DFT results

When Mg(C2H3O2)2·2H2O in No. 15 is calculated with r²SCAN+rVV10, the calculated least direct gap is 6.06 eV.

When Si3As4O12 in No. 1 is calculated with r²SCAN+rVV10, the net moment is 0.0 μB/atom.

When Na2W2O7 (sodium ditungstate) in No. 36 is calculated with DFT-r2SCAN, the volume is 13 Å³/atom. When Na2W2O7 (Cmce) is measured, the volume is 14.36 Å³/atom (diffraction).

When Cs2SnP2 in No. 72 is calculated with DFT-r2SCAN, the net moment is 0.0 μB/atom.

We ran DFT-r2SCAN on B3 beryllium telluride (carriers: holes, per-atom: 0.1) and found that its superconducting temperature with 0.1 holes per atom in r2SCAN is 1.0 K, its superconducting temperature by anisotropic theory with 0.1 holes per atom in r2SCAN is 0.9 K, its electron-phonon coupling λ with 0.1 holes per atom in r2SCAN is 0.41 and its logarithmic mean energy of the phonons that couple with 0.1 holes per atom in r2SCAN is 23.2 meV.

We ran vdW-DF-cx on YAlSi in Cmcm and found that its volume is 20 Å³/atom. When it is measured, the volume is 19.57 Å³/atom (diffraction).

We ran DFT-PBEsol on In8GeO8(100) in No. 225 and found that its surface energy is 0.5 J/m2.

We ran DFT-PBEsol on BeGaAlTiO6 in No. 8 and found that its density is 4.49 g/cm³ and its energy above competing phases is 69 meV/atom.